With HSE06, we obtain for MgIn2HfN4 [P2/m] a theoretical band gap E<sub>g</sub> of 2.72 eV. With OFR2, we obtain for RbTiBr<sub>3</sub> [P6<sub>3</sub>/mmc] (-2.4% isotropic strain within the (11-20) plane) a theoretical band gap E<sub>g</sub> of 0.00 eV. With MS0, we obtain for CuSnS<sub>3</sub> [P2<sub>1</sub>/m] a theoretical band gap E<sub>g</sub> of 0.00 eV. Calculations on Cs5AuAsP [R-3m] (R-3m order with 100% unlike pairs) with HSE06 yield a theoretical band gap E<sub>g</sub> of 1.45 eV. With r²SCAN+rVV10, we obtain for zirconium germanate [Pmmm] a theoretical band gap E<sub>g</sub> of 1.62 eV. Calculations on wolframite-type scandium tantalate (uniaxially strained by +2.4% along [010], zero transverse strain) with evGW0@r²SCAN yield a theoretical band gap E<sub>g</sub> of 6.36 eV. With HSE06, we obtain for CsKTeF<sub>6</sub> [P312] ([0001], [11-20] shear strain component = +2.4%) a theoretical band gap E<sub>g</sub> of 5.38 eV. With TASK, we obtain for Fe<sub>3</sub>Al<sub>2</sub>Si [P-3m1] (remark: doubtful) a theoretical band gap E<sub>g</sub> of 0.00 eV. Calculations on K<sub>2</sub>CdSnI<sub>6</sub> [R3] with r²SCAN+D3(BJ) yield a theoretical band gap E<sub>g</sub> of 1.52 eV. With HISS, we obtain for IrSnTe<sub>4</sub> [C2/m] a theoretical band gap E<sub>g</sub> of 0.00 eV. Calculations on L12 TaCo3 [Pm-3m] (+3% uniaxial strain along [111]) with PBEsol+DMFT yield a theoretical band gap E<sub>g</sub> of 0.00 eV. With PBEsol+D3(BJ), we obtain for In<sub>2</sub>GaAl<sub>2</sub>BAs<sub>6</sub> [P1] (ordered Cm structure with 50% unlike-atom pairs) (remark: doubtful: the gap is so narrow that the bands may be crossed or inverted) a theoretical band gap E<sub>g</sub> of 0.06 eV. With revPBE0+SOC, we obtain for P<sub>2</sub>TeS<sub>8</sub> [C2/m] a theoretical band gap E<sub>g</sub> of 2.35 eV. With r²SCAN-L, we obtain for CaZn<sub>3</sub>In [I4mm] (+2% isotropic strain within the (100) plane) a theoretical band gap E<sub>g</sub> of 0.00 eV. In experiments on Sc2S3 (Fddd), the optical gap is 2.53 eV (at an unstated temperature, by diffuse reflectance, on a powder). Calculations on scandium(III) sulfide [Fddd] (uniaxial [001] strain of -0.8%) with LDA yield a theoretical band gap E<sub>g</sub> of 0.83 eV. Calculations on SeS2 [P63/mmc] with PBEsol+D3(BJ) (remark: doubtful: it relaxed to a cell whose proportions differ from the given one's by over 8%) yield a theoretical band gap E<sub>g</sub> of 0.00 eV.